Computed values

We ran r2SCAN on hexagonal barium platinate (P63/mmc, hexagonal) and found that its density is 8.25 g cm⁻³, its energy above the convex hull of competing phases is 43 meV per atom and its cohesive energy of the solid is 4.94 eV/atom.
When tetragonal Sn3Zr4GaTe4 (P-42m, tetragonal) is calculated with r2SCAN, the calculated bandgap is 0.00 eV.
When monoclinic magnesium hexafluorozirconate (P21/c, monoclinic) is calculated with r2SCAN, the density is 3.14 g cm⁻³, the energy above the convex hull of competing phases is -3 meV per atom and the cohesive energy of the solid is 5.54 eV/atom.
We ran r2SCAN+U, quasi-harmonic to first order on orthorhombic Cu7PbCa8F32 (Cmmm, orthorhombic) and found that its r2SCAN+U mean linear CTE at 300 K is 16.2 10⁻⁶/K, its mean linear thermal expansion coefficient from 300 to 1000 K calculated with r2SCAN+U is 17.7 10⁻⁶/K, its average Grüneisen parameter at 300 K (r2SCAN+U) is 1.31 and its (∂p/∂T)_V (300 K, r2SCAN+U) is 3.60 MPa/K.
When hexagonal Bi3TeO9B (P63, hexagonal) is calculated with r2SCAN, the mean atomic volume is 14.1 Å³ per atom. Measurements on Bi3TeO9B (P63) find a volume of 13.97 Å³/atom (293 K, diffraction).
When SrY4Si3O13 (P1) is calculated with HSE06, the calculated bandgap is 5.98 eV.
When KSrCaNF2 (P3m1) is calculated with HSE06, the calculated bandgap is 2.54 eV.
We ran HSE06 on tetragonal CuAg2PS4 (I-42m, tetragonal) and found that its enthalpy of formation is -0.27 eV/atom.
We ran r2SCAN+rVV10 on the (20-25) facet of rhombohedral molybdenum dinitride (R-3m, rhombohedral) and found that its work function Φ is 6.21 eV.
When HfCo2Zn (Fm-3m) is calculated with r2SCAN, the modulus of elasticity in shear is 74 GPa and the modulus of elasticity in tension is 190 GPa.
When Pd2Sn3 (P63/mmc) is calculated with r2SCAN, the mean atomic volume is 21.5 Å³ per atom.
We ran r2SCAN+rVV10 on Li2Ag8Pb5Mg5S20 (C2) and found that its B0 is 52 GPa.